Simulation summary

* B3 BeS: PBEsol, at 300 K with vibrations PBEsol volume at room temperature including vibrational effects 14.33 A^3/atom
* Ti3Tc2Si3C (P6_3/mcm): PBEsol, at 300 K with vibrations PBEsol volume at room temperature including vibrational effects 13.02 A^3/atom
* CaScTcH6 (F-43m): PBEsol, at 300 K with vibrations PBEsol volume at room temperature including vibrational effects 9.33 A^3/atom
* Ni3B (Pnma): PBEsol, at 300 K with vibrations PBEsol volume at room temperature including vibrational effects 9.20 A^3/atom; vs experiment: volume 9.48 Å³/atom (293 K, diffraction)
* Ti3ReB6 (Amm2): PBEsol, at 300 K with vibrations PBEsol volume at room temperature including vibrational effects 9.04 A^3/atom
* LaRhSb (Pnma): PBEsol, at 300 K with vibrations PBEsol volume at room temperature including vibrational effects 22.89 A^3/atom
* LaRhSi3 (I4mm): PBEsol, at 300 K with vibrations PBEsol volume at room temperature including vibrational effects 17.77 A^3/atom
* Zr2CN (R-3m): PBEsol, at 300 K with vibrations PBEsol volume at room temperature including vibrational effects 12.38 A^3/atom
* HoPd2Pb (Fm-3m): PBEsol, at 300 K with vibrations PBEsol volume at room temperature including vibrational effects 19.60 A^3/atom
* LaVTcB6 (Imm2): PBEsol, at 300 K with vibrations PBEsol volume at room temperature including vibrational effects 10.10 A^3/atom
* Li3NdBi2 (P-3m1): PBEsol, at 300 K with vibrations PBEsol volume at room temperature including vibrational effects 23.38 A^3/atom; vs experiment: volume 23.26 Å³/atom (200 K, diffraction)
* ThB12 (Fm-3m): PBEsol, at 300 K with vibrations PBEsol volume at room temperature including vibrational effects 8.41 A^3/atom